{"compound": "ScInN2", "space_group": "R-3m", "method": "DFT (PBE)", "theoretical minimum direct band gap [eV]": 2.294}
{"compound": "B2Cr", "space_group": "P6/mmm, no. 191", "system": "cell parameters taken from MoB2", "method": "r2SCAN meta-GGA", "D(E) averaged from about 0.2 eV below to about 0.2 eV above E_F [states/eV per atom]": 0.344, "average Fermi velocity [10⁵ m/s]": 4.098, "DOS spin polarization near E_F [%]": 48.84, "largest on-site spin moment [μ_B]": 2.428, "lab value": "unstrained B2Cr (hexagonal C32 (AlB2-type), P6/mmm): ordered moment = 0.5 μB (single crystal, for Cr, neutron scattering)"}
{"compound": "Hf2YZr", "space_group": "Pmm2, no. 25", "method": "DFT (PBEsol)", "lowest ω_opt(Γ) (< 0 if imaginary) [cm-1]": 69.71}
{"compound": "Li2NbSe6V", "space_group": "P4/m, no. 83", "method": "PET-OMat-S (machine-learned potential)", "ΔH_f [eV/atom]": -0.59}
{"compound": "In6As5N", "space_group": "P31m", "system": "+1.2% biaxial strain in the (0001) plane", "method": "DFT (PBEsol)", "E_strain [meV atom⁻¹]": 2.728, "average in-plane normal stress (+ tensile, − compressive) [GPa]": 1.475}
{"compound": "PbSiCS", "system": "sheet", "method": "WC", "theoretical bandgap energy [eV]": 0.55}
{"compound": "Ga3AlAs4", "space_group": "I-42m", "method": "MACE-MPA-0 (machine-learned potential)", "lowest ω_opt(Γ) (< 0 if imaginary) [cm-1]": 84.68}
{"compound": "corundum-type Cr2O3", "method": "DFT-LDA", "magnetic moment [μB/atom]": 0.00}
{"compound": "fluorite-type CoSi2", "system": "at 5 GPa", "method": "r2SCAN meta-GGA", "D(E) averaged from about 0.2 eV below to about 0.2 eV above E_F [states/eV per atom]": 0.313, "average Fermi velocity [10⁵ m/s]": 8.007, "melting point [K]": 1988, "lab value": "CoSi2 (CaF2 type, Fm-3m) at ambient pressure: melting point = 1327 °C, or 1600 K"}
{"compound": "InSbSeTe2", "system": "nanosheet, cell parameters taken from SbBiSeTe2", "method": "r2SCAN meta-GGA", "remark": "doubtful", "valence band maximum below the vacuum level [eV]": 5.20}
{"compound": "Co2NbNi", "space_group": "P4/mmm, no. 123", "method": "PET-OMat-S (machine-learned potential)", "arithmetic mean of the Voigt and Reuss shear moduli [GPa]": 59.98, "Hill-averaged Young's modulus [GPa]": 161.7, "elastic constant C11 [GPa]": 273.4, "elastic constant C12 [GPa]": 117.0, "elastic constant C13 [GPa]": 151.1, "elastic constant C33 [GPa]": 216.7}
{"compound": "Mn3NiF8", "space_group": "P-42m", "method": "DFT (PBEsol)", "ΔH_f [eV/atom]": -1.95}
{"compound": "Mo2S3Se5Ti2", "space_group": "P3m1, no. 156", "method": "DFT-LDA", "D(E) averaged from about 0.4 eV below to about 0.4 eV above E_F [states/eV per atom]": 0.288}
{"compound": "fcc Sb", "space_group": "Fm-3m", "method": "LAK", "volume per atom [A^3/atom]": 29.2, "lab value": "volume = 24.49 Å³/atom (diffraction)"}
{"compound": "LaYSc2O6", "space_group": "Cm", "system": "+2% biaxial strain in the (001) plane, other dimensions held", "method": "vdW-DF-cx", "average electron effective mass [m_0]": 1.50}
{"compound": "W6Ag", "space_group": "Fmmm", "system": "+1.6% biaxial strain in the (100) plane", "method": "EAM (force field)", "volume per atom [A^3/atom]": 16.6}
{"compound": "Al3GaP4", "space_group": "P-43m, no. 215", "system": "-1.6% (111) biaxial strain", "method": "PET-OMat-S (machine-learned potential)", "volume per atom [A^3/atom]": 20.4}
{"compound": "hexagonal La2O3", "space_group": "P-3m1", "system": "+1.6% biaxial strain in the (0001) plane", "method": "GW (G₀W₀@PBE)", "theoretical minimum direct band gap [eV]": 5.275, "lab value": "La2O3 (C-form, Ia-3): optical gap = 5.6 eV (film, onset of strong absorption, UV absorption edge)"}
{"compound": "Al9NbTaTi", "space_group": "Fmm2, no. 42", "method": "DFT (PBEsol)", "volume per atom [A^3/atom]": 15.7}
{"compound": "AlInSb2", "space_group": "P3m1, no. 156", "method": "GW (G₀W₀@PBE)", "theoretical minimum direct band gap [eV]": 1.057}
{"compound": "BiSbSe3", "space_group": "R3m", "system": "+1% biaxial strain in the (0001) plane, other dimensions held", "method": "rVV10", "E_strain [meV atom⁻¹]": 1.853, "average in-plane normal stress (+ tensile, − compressive) [GPa]": 1.034}
{"compound": "Hf3NO4Zr2", "space_group": "R3m, no. 160", "method": "DFT (PBE)", "remark": "doubtful: it includes the strain energy of another functional's geometry", "ΔH_f [eV/atom]": -2.08}
{"compound": "Co4CuTa2Ti3", "space_group": "P4mm, no. 99", "method": "MACE-MPA-0 (machine-learned potential)", "remark": "doubtful: it relaxed to a cell whose proportions differ from the given one's by over 8%; without LO-TO splitting", "highest optical phonon frequency at Γ [cm-1]": 284}
{"compound": "InGa3Se4", "space_group": "P3m1", "method": "SevenNet-l3i5+D3(BJ) (machine-learned potential)", "arithmetic mean of the Voigt and Reuss shear moduli [GPa]": 13.73, "Hill-averaged Young's modulus [GPa]": 35.86, "elastic constant C11 [GPa]": 73.27, "elastic constant C12 [GPa]": 34.29, "elastic constant C13 [GPa]": 11.43, "elastic constant C33 [GPa]": 39.60}
{"compound": "Ge7Si", "space_group": "P3m1, no. 156", "method": "MACE-MPA-0 (machine-learned potential)", "bulk modulus B_0 [GPa]": 76}
{"compound": "antiperovskite Cr3GaN", "method": "DFT-LDA", "D(E) averaged from about 0.2 eV below to about 0.2 eV above E_F [states/eV per atom]": 0.949}
{"compound": "CaCu5-type Cu5Sr", "system": "+4.5% (0001) biaxial strain", "method": "PET-OMat-S (machine-learned potential)", "E_strain [meV atom⁻¹]": 19.08, "average in-plane normal stress (+ tensile, − compressive) [GPa]": 3.932}
{"compound": "CuMg2", "space_group": "P6222, no. 180", "system": "uniaxial strain ∥ [1-100]: -1%", "method": "r2SCAN meta-GGA", "volume per atom [A^3/atom]": 17.6, "lab value": "unstrained CuMg2 (Fddd): volume = 18.22 Å³/atom (diffraction)"}
{"compound": "AlO4ScZn", "space_group": "R3m, no. 160", "method": "MACE-MPA-0 (machine-learned potential)", "ΔH_f [eV/atom]": -2.62}
{"compound": "SSeSn", "space_group": "P2/m, no. 10", "system": "uniaxial strain ∥ [001]: +2%", "method": "r²SCAN+D3(BJ)-ATM", "E_strain [meV atom⁻¹]": 3.286, "uniaxial stress (tension positive) [GPa]": 2.096}
{"compound": "NiSe", "space_group": "P42/mmc, no. 131", "system": "uniaxial strain ∥ [001]: +3%", "method": "r2SCAN meta-GGA", "length of lattice vector a [Å]": 3.446, "lattice parameter c [Å]": 6.251, "density ρ [g/cm³]": 6.158, "average nearest-neighbor distance [Å]": 2.326, "minimum first-shell distance around Ni [Å]": 2.326, "longest center-to-vertex distance in the Ni coordination polyhedron [Å]": 2.326, "lab value": "unstrained NiSe (γ, millerite type, R3m): density = 7.114 g/cm³ (powder, X-ray)"}
{"compound": "In2NP", "space_group": "R-3m, no. 166", "method": "r²SCAN+D3(BJ)", "D(E) averaged from about 0.2 eV below to about 0.2 eV above E_F [states/eV per atom]": 0.254}